DFT results

SnGeSb4Se8, sheet
functional: PBE
remark: doubtful
conduction band minimum below the vacuum level: 5.4 eV

ordered Ga₀.₅Al₀.₅P, (11-20) film, about 8 Å thick ({110} on the underlying cubic axes), with As for the outermost P
functional: vdW-DF
conduction band minimum below the vacuum level: 4.1 eV

SiO₂ [Cc], (010) surface plane, 13.2 Å film
functional: PBEsol
conduction band minimum below the vacuum level: 4.9 eV
experiment: SiO2 (phase not stated): electron affinity 0.9 eV

B4 ZnO, (112̄0) surface plane, 8.2 Å film
functional: HSE06@PBE
conduction band minimum below the vacuum level: 4.6 eV
experiment: electron affinity 4.38 eV ((11-20) face)

HfNF [P1̄], (001) surface plane, 15.9 Å film
functional: HSE06@PBE
conduction band minimum below the vacuum level: 2.9 eV

SnSi₃CGe₃ [Cm], (010) surface plane, 3.8 Å film
functional: rev-vdW-DF2
conduction band minimum below the vacuum level: 4.0 eV

1T-SnSSe, sheet, 2 layers
functional: LDA
remark: doubtful
conduction band minimum below the vacuum level: 5.8 eV

zirconium sulfide (ZrS₂), sheet
functional: PBE
conduction band minimum below the vacuum level: 5.3 eV

In₃PAs₂ [P3m1], (112̄0) surface plane, 4.3 Å film
functional: PBE
conduction band minimum below the vacuum level: 3.5 eV

CsCd4As3 [R-3m], (11-20) surface, 4.5 Å film
functional: PBEsol
conduction band minimum below the vacuum level: 2.8 eV

AgGaSeTe [Cm], (010) surface plane, 7.9 Å film
functional: r2SCAN+rVV10
conduction band minimum below the vacuum level: 4.4 eV

GaTe [R3m], sheet, 1 layer
functional: HSE06@PBE
conduction band minimum below the vacuum level: 3.6 eV